{"compound": "LaN2", "space_group": "Fm-3m", "system": "(110) surface, 4.1 Å film", "method": "r²SCAN+SOC", "remark": "doubtful: the cells may differ in a second way, such as a distortion that only some of them made, so their differences needn't come from the stated change", "work function [eV]": 3.0}
{"compound": "La₇YO₁₂", "space_group": "Pm", "method": "MACE-MPA-0 (machine-learned potential)", "cell volume per atom [Å³ per atom]": 16}
{"compound": "LiSc₄AgZn₂", "space_group": "C2/m", "method": "BEEF-vdW", "electronic DOS in a window of about ±0.4 eV centered on the Fermi energy [states/eV per atom]": 1.069}
{"compound": "MgScZrIr(110) slab", "space_group": "F4̄3m", "system": "18.8 Å film", "method": "SCAN+rVV10", "remark": "doubtful: it includes the strain energy of another functional's geometry", "surface energy σ [J/m^2]": 1.1}
{"compound": "TaNi₉Sb₂", "space_group": "P4/mmm", "system": "substitutional Nb impurity at the Ta site (NbTa), 1 in 4", "method": "r²SCAN", "unit-cell parameter a [Å]": 3.673, "unit cell dimension c [Å]": 11.04, "average bond length at the dopant site (12 nearest neighbors) [Å]": 2.565, "volumetric strain based on volume per atom [%]": 0.030}
{"compound": "La6GaSb2", "space_group": "P-62m", "system": "(10-10) surface, 14.7 Å film", "method": "r²SCAN", "work function [eV]": 2.9}
{"compound": "wurtzite indium mononitride", "method": "HSE", "calculated energy gap [eV]": 0.7, "measured": "band gap = 0.7 eV (photoluminescence)"}
{"compound": "Be₂HgZnS₄", "space_group": "Cm", "system": "neutral Li in an interstitial position (Liᵢ), 32-atom cell", "method": "rev-vdW-DF2", "total spin magnetic moment of the cell [μB]": 0.925, "highest spin magnetic moment among all atomic sites [μB]": 0.205}
{"compound": "beta-tellurium(VI) oxide", "method": "HSE", "calculated largest gap near E_F [eV]": 2.933, "calculated HOMO-LUMO gap [eV]": 2.933, "measured": "band gap = 3.25 eV (VF3-type rhombohedral (phase I, beta-TeO3), powder)"}
{"compound": "CaY2O4", "space_group": "Fd-3m", "method": "HSE06+BSE", "n at 589 nm including e–h interaction": 1.978}
{"compound": "KNCO(112̄0) slab", "space_group": "R3m", "system": "10.4 Å film", "method": "r²SCAN+rVV10", "calculated E_g^dir [eV]": 4.853}
{"compound": "CaSn₂Bi₂(101̄1) slab", "space_group": "R3̄m", "system": "11.6 Å film", "method": "DFT-LDA", "work function [eV]": 4.5}
{"compound": "Au₄In₇Bi", "space_group": "P4̄3m", "system": "substitutional Sn impurity at the Bi site (SnBi), 1 in 4", "method": "r²SCAN", "remark": "doubtful", "electronic DOS in a window of about ±0.4 eV centered on the Fermi energy [states/eV per atom]": 0.305}
{"compound": "MgZrRh", "space_group": "P4/nmm", "system": "substitutional In impurity at the Mg site (InMg), 1 in 18", "method": "PET-OMAD-S (machine-learned potential)", "ΔE_sub [eV]": -0.1}
{"compound": "PdNiSn", "space_group": "P2₁/m", "method": "GGA-PBEsol", "elastic-constant Debye temperature T_D [K]": 279.7}
{"compound": "AlB₃P₂As₂", "space_group": "P3m1", "system": "neutral As vacancy (VAs) (4-fold site), 32-atom cell, from the pure elements", "method": "r²SCAN", "defect formation enthalpy ΔH_f [eV]": 0.2}
{"compound": "Ba₂Cu₂CoO₂S₂", "space_group": "I4/mmm", "system": "neutral Co vacancy (VCo), 36-atom cell", "method": "HSE12", "total spin magnetic moment of the cell [μB]": 7.001, "highest spin magnetic moment among all atomic sites [μB]": 2.606}
{"compound": "InGeO₃", "space_group": "P3̄1m", "method": "vdW-DF3-opt2", "calculated largest gap near E_F [eV]": 1.165, "calculated HOMO-LUMO gap [eV]": 1.165}
{"compound": "Zr₂CoSi₂(001) slab", "space_group": "C2/m", "system": "8.2 Å film", "method": "vdW-DF3-opt2", "calculated energy gap [eV]": 0.0}
{"compound": "YbGd₂In₃", "space_group": "P3̄m1", "method": "DFT-LDA", "remark": "doubtful: it includes the strain energy of another functional's geometry", "E_mix (ref. YbIn and GdIn, both Pm3̄m) [meV per atom]": 2.615}
{"compound": "La2AgIn3", "space_group": "P3m1", "system": "(11-20) surface, 9.8 Å film", "method": "DFT-LDA", "electronic DOS in a window of about ±0.2 eV centered on the Fermi energy [states/eV per atom]": 0.825}
{"compound": "Mg4La5Ag", "space_group": "P4/mmm", "method": "GGA-PBEsol", "electronic DOS in a window of about ±0.4 eV centered on the Fermi energy [states/eV per atom]": 1.016}
{"compound": "PtNi6Cu", "space_group": "P4/mmm", "method": "HISS", "magnetization M [Bohr magnetons per atom]": 0.7}
{"compound": "molybdenum hemicarbide (Mo₂C)", "space_group": "R3̄m", "method": "r²SCAN", "cell volume per atom [Å³ per atom]": 12}
{"compound": "BaSiP₂O₈", "space_group": "C2/m", "system": "substitutional Sb impurity at the P site (SbP), 1 in 8", "method": "HSE", "ΔE_sub [eV]": 5.9}
{"compound": "Mn₂FeCo(100) slab", "space_group": "I4/mmm", "system": "5.2 Å film", "method": "r²SCAN", "magnetization M [Bohr magnetons per atom]": 2.9}
{"compound": "NiPdAuZn", "space_group": "Pmmm", "method": "HISS", "remark": "doubtful: the cell isn't fully relaxed", "cell volume per atom [Å³ per atom]": 15}
{"compound": "Ra₂PbTeO₆(110) slab", "space_group": "Fm3̄m", "system": "12.3 Å film", "method": "HSE", "E_vac − E_VBM [eV]": 5.6}
{"compound": "La2Ni2Sn", "space_group": "P4/mbm", "system": "(100) surface, 3.7 Å film", "method": "r²SCAN+rVV10", "electronic DOS in a window of about ±0.2 eV centered on the Fermi energy [states/eV per atom]": 0.908}
{"compound": "Pb3Sn2SeTe4", "space_group": "I4/mmm", "system": "(100) surface, 6.7 Å film", "method": "HSE", "remark": "doubtful: it includes the strain energy of another functional's geometry", "surface energy σ [J/m^2]": 0.4}
{"compound": "La5CoAu2", "space_group": "Pbam", "system": "(010) surface, 12.4 Å film", "method": "vdW-DF-cx", "remark": "doubtful: it includes the strain energy of another functional's geometry", "surface energy σ [J/m^2]": 1.2}
{"compound": "K₂BeGeTe₄", "space_group": "I4̄", "system": "neutral Te vacancy (VTe), 32-atom cell, from the pure elements", "method": "HSE", "defect formation enthalpy ΔH_f [eV]": 1.2}